DFT results

When ordered W0.25Mo0.75Se2 (P-6m2) is calculated with PBE+D3(BJ) (remark: without LO-TO splitting), the highest zone-center phonon frequency is 350 cm⁻¹. When Ca2TiReO6 (Fm-3m) is calculated with MACE-MPA-0 (machine-learned potential) (remark: without LO-TO splitting), the highest zone-center phonon frequency is 811 cm⁻¹. We ran PET-OMat-S+D3(BJ) (machine-learned potential) on rutile germanium dioxide (+2% [001] uniaxial strain, lateral dimensions fixed) (remark: without LO-TO splitting) and found that its highest zone-center phonon frequency is 777 cm⁻¹. In experiments on unstrained GeO2 (rutile, P42/mnm), the highest zone-centre phonon is 870 cm⁻¹ (single crystal, nonpolarized backscattering Raman). We ran PET-MAD-S 1.6 (machine-learned potential) on zinc-blende GaP (F-43m) (+4.5% shear strain between [110] and [001]) (remark: without LO-TO splitting) and found that its highest zone-center phonon frequency is 361 cm⁻¹. As measured, unstrained GaP (zinc blende, F-43m) has a highest zone-centre phonon of 367.3 cm⁻¹ (300 K, Raman scattering). When ordered KTa0.5Nb0.5O3 (Pmm2) is calculated with DFT (PBE) (remark: without LO-TO splitting), the highest zone-center phonon frequency is 790 cm⁻¹. When PtAl2 (Fm-3m) (on the lattice of PtIn2) is calculated with PET-MAD-S 1.6 (machine-learned potential) (remark: without LO-TO splitting), the highest zone-center phonon frequency is 169 cm⁻¹. We ran rigid-ion Morse (force field) on calcium tin zirconium oxide (Ca2SnZrO6) (Fm-3m) (pressure: 5 GPa) (remark: without LO-TO splitting) and found that its highest zone-center phonon frequency is 1038 cm⁻¹. We ran DFT (r2SCAN) on CrB-type YbSi (remark: without LO-TO splitting) and found that its highest zone-center phonon frequency is 369 cm⁻¹. When TaWC (P3m1) is calculated with PET-OMAD-S (machine-learned potential) (remark: without LO-TO splitting), the highest zone-center phonon frequency is 672 cm⁻¹. We ran DFT (PBEsol) on NiAs-type PtSn (P63/mmc) (-3% uniaxial deformation along [11-20]) (remark: without LO-TO splitting) and found that its highest zone-center phonon frequency is 190 cm⁻¹. We ran DFT (PBEsol) on lead tin selenide (PbSn2Se3) (P-3m1) (-3% uniaxial deformation along [0001]) (remark: without LO-TO splitting) and found that its highest zone-center phonon frequency is 157 cm⁻¹. We ran PET-OMat-S (machine-learned potential) on CdSe (cadmium selenide) (P63/mmc) (remark: without LO-TO splitting) and found that its highest zone-center phonon frequency is 157 cm⁻¹. We ran rev-vdW-DF2 on BN (boron nitride) (P-6m2) ((0001) plane strained biaxially by -2.4%) (remark: without LO-TO splitting) and found that its highest zone-center phonon frequency is 1481 cm⁻¹. When unstrained BN (hexagonal, AA' stacking, P63/mmc) is measured, the highest zone-centre phonon is 1366 cm⁻¹ (Raman spectroscopy). When CuAu-I ordered InGaAs2 (P-4m2) (at 4.5 GPa) is calculated with DFT (PBEsol) (remark: without LO-TO splitting), the highest zone-center phonon frequency is 265 cm⁻¹. We ran DFT (PBEsol) on LaLuO3 (P3m1) (+2% biaxial strain in the (0001) plane, other dimensions held) (remark: without LO-TO splitting) and found that its highest zone-center phonon frequency is 509 cm⁻¹. When Tc2Al intermetallic (I4/mmm) (-2.25% uniaxial deformation along [001]) is calculated with DFT (r2SCAN) (remark: without LO-TO splitting), the highest zone-center phonon frequency is 357 cm⁻¹.